DFT results

ordered Ge₁.₅Si₁.₅P₄ (space group C2); PET-MAD-S 1.6 (machine-learned potential); average volume per atom: 19.5 Å3/atom
ordered Y₃Sc₀.₅Al₀.₅N₄ (space group C2/m); PET-OMat-S (machine-learned potential); average volume per atom: 13.6 Å3/atom
ordered Ge₀.₈Si₀.₂ (space group Imma), (010) plane strained biaxially by -2.25%; PBE; average volume per atom: 22.4 Å3/atom
TiO2 (space group P3121), +1.5% uniaxial strain along [0001]; Buckingham (force field); average volume per atom: 21.4 Å3/atom [expt.: unstrained TiO2 (P42/mnm): volume = 10.39 Å³/atom (300 K, diffraction)]
Hg4SSeTe2 (space group P3m1); Stillinger-Weber (force field); average volume per atom: 29.9 Å3/atom
HfTa₂Si₆ (space group C222); PBE; average volume per atom: 15.1 Å3/atom
PbTiO3 (space group R3m); BLYP; average volume per atom: 13.6 Å3/atom [expt.: PbTiO3 (P4mm): volume = 12.66 Å³/atom (90 K, diffraction)]
Ag₂I₃ (space group R3̄c), at 8 GPa; PBE; average volume per atom: 27.1 Å3/atom